Computed values

We ran HSE06 on VMg₂O₃ (#164) and found that its calculated band gap is 3.2 eV. When In₃Sc₅Li (#193) is calculated with r²SCAN, the calculated band gap is 0.0 eV. When ZnNi₆La₁₂ (#204) is calculated with r²SCAN, the calculated band gap is 0.0 eV. When GaAg₂BSe₄ (#82) is calculated with HSE06, the calculated band gap is 1.9 eV. When In₁₀CaO₁₆ (#160) is calculated with r²SCAN, the calculated band gap is 1.4 eV. When RaTeO₄ (#60) is calculated with G0W0 with spin-orbit coupling, the calculated band gap is 4.9 eV. We ran HSE06 on Cd₂MgS₃ (#44) and found that its calculated band gap is 2.8 eV. We ran HSE06 on CaGeO3 perovskite (Pnma) and found that its calculated band gap is 3.9 eV. We ran r2SCANh on HgY₂O₄ (#227) and found that its calculated band gap is 2.6 eV. We ran r2SCAN+rVV10 on Sn₂Be₂AsP₃ (#5) and found that its calculated band gap is 1.0 eV. When Lu2Se3 (Fddd) is calculated with G0W0 with spin-orbit coupling, the calculated band gap is 2.5 eV. We ran G0W0 with spin-orbit coupling on TaLiO₂ (#194) and found that its calculated band gap is 2.6 eV. When Cd₂MgTe₃ (#44) is calculated with r²SCAN, the calculated band gap is 1.8 eV. We ran HSE06+D3 on chalcopyrite MgSiP₂ and found that its calculated band gap is 1.9 eV. As measured, it has a band gap of 2.34 eV (chalcopyrite, UV-vis-NIR transmittance). We ran HSE06 on Be₄Te₃Se (#121) and found that its calculated band gap is 2.7 eV. We ran HSE06 on KSbB2O6 (Cc) and found that its calculated band gap is 5.0 eV.